As measured, unstrained TiN (Fm-3m) has a volume of 9.51 Å³/atom (diffraction). DFT (PBEsol) predicts that rock salt TiN (-1.5% (001) biaxial strain) has a V/N of 9 Å3/atom.

vdW-DF-cx predicts that Ge5S3Te2 [R-3m] has a V/N of 23 Å3/atom.